compound; space group; functional; result; measured
Ag6O8Sr; Pm-3, #200; DFT-r2SCAN; "crystal density 6.90 g cm⁻³; formation energy with respect to competing phases 75 meV/atom; cohesive energy (E_coh) 3.31 eV per atom; Fermi-level density of states 0.36 per eV per atom"; -
Zn4B6O13; I-43m; DFT-r2SCAN; "crystal density 4.27 g cm⁻³; formation energy with respect to competing phases -39 meV/atom; cohesive energy (E_coh) 5.78 eV per atom"; -
In2Li3LuPb2; Pmmm, #47; DFT-r2SCAN; magnetic moment 0.00 Bohr magnetons per atom; -
Mn2O9Rb2Te3; R3m, #160; r2SCAN+U; calculated Eg 2.63 eV; -
BaO3Ti; Cmc2_1, #36; r2SCAN+U; E_f -3.31 eV per atom; BaO3Ti (P4mm): formation enthalpy -1660 kJ/mol, or -3.441 eV/atom (298 K, Barin's thermochemical tables)
F2HLi; R-3m, #166; DFT-HSE06; calculated Eg 10.68 eV; -
O8PbSr2V2; R3m, #160; DFT-HSE06; calculated Eg^dir 4.93 eV; -
Ca2MgS4Sn; P4/mmm, #123; vdW-DF-cx; "crystal density 3.33 g cm⁻³; formation energy with respect to competing phases 68 meV/atom; Fermi-level density of states 0.01 per eV per atom"; -